Formula; Symmetry; System; Method; Remark; Result; experiment
YSc3InN5; R3m; +1.2% biaxial strain in the (0001) plane; WC; -; calculated lowest direct band-gap energy E_dir 1.312 eV; -
HfZr3N4; Pm-3m; -; PET-OMAD-S (machine-learned potential); -; K0 249 GPa; -
YGa2N3; Immm; -; WC; -; calculated Eg 0.85 eV; -
rhombohedral Al4C3; #166; +4.5% equibiaxial strain in (0001); GGA-PBEsol; -; electron band mass 0.30 m₀; -
hexagonal La-Pd compound LaPd5; #191; (0001) biaxial strain, ε∥ = +3%, ε⊥ = 0; GGA-PBE; -; "average DOS within approximately ±0.2 eV of the Fermi level 0.911 states/eV per atom; E(ε) − E(0) 27.41 meV per atom; direction-averaged in-plane stress σip (positive for tension) 7.129 GPa"; -
orthorhombic molybdenum thallium boride MoTl2B2; #44; -; PET-MAD-S 1.6 (machine-learned potential); without LO-TO splitting; highest Γ-point phonon frequency 816 cm^-1; -
monoclinic Cd4SSeTe2; #6; +2.4% equibiaxial strain in (001); GGA-PBEsol; -; V/N 30.9 A^3/atom; -
orthorhombic hafnium zirconium titanium nitride Hf2ZrTiN4; #25; -; PET-MAD-S 1.6 (machine-learned potential); -; heat of formation -1.93 eV atom⁻¹; -
trigonal BeMn2S2Se; #156; -; GGA-PBE; not the ground state; V/N 20.4 A^3/atom; -
CdCl2-type Cl2Ni; #166; at 1.5 GPa; PBE+D3(BJ); without LO-TO splitting; highest Γ-point phonon frequency 274 cm^-1; -
orthorhombic BiO4Sb; #65; -1.6% equibiaxial strain in (001); GGA-PBEsol; -; static dielectric constant 21.0; unstrained BiO4Sb (C2/c): static permittivity 20.1 (powder, dielectric measurement at 1 MHz)
Sn2SiGe7C10; C2; -; GFN1-xTB (tight binding); -; harmonic mean of the directional hole effective masses 0.577 m₀; -
tetragonal yttrium scandium arsenide YScAs2; #123; -; PW91; -; calculated Eg 0.00 eV; -
tetragonal rubidium silver selenide RbAgSe; #139; -; GGA-PBE; -; electron band mass 0.42 m₀; -
monoclinic zirconium selenide ZrSe2; #14; -; GFN1-xTB (tight binding); -; total energy with respect to the Pca21 structure -1.36 meV per atom; -
hexagonal zirconium iron telluride Zr6FeTe2; #189; -; LDA; -; average DOS within approximately ±0.2 eV of the Fermi level 0.832 states/eV per atom; -